Calculated properties

Q: What does GGA-PBEsol give for tetragonal uranium diantimonide [No. 129] (remark: not the ground state)?
A: The density of states within about 0.2 eV of the Fermi level is 2.628 states/eV per atom, the largest spin moment on one atom is 1.700 μB and the energy relative to the Pnma structure is -37.60 meV/atom.
Experiment gives USb2 (P4/nmm) an ordered moment of 1.88 μB (for U).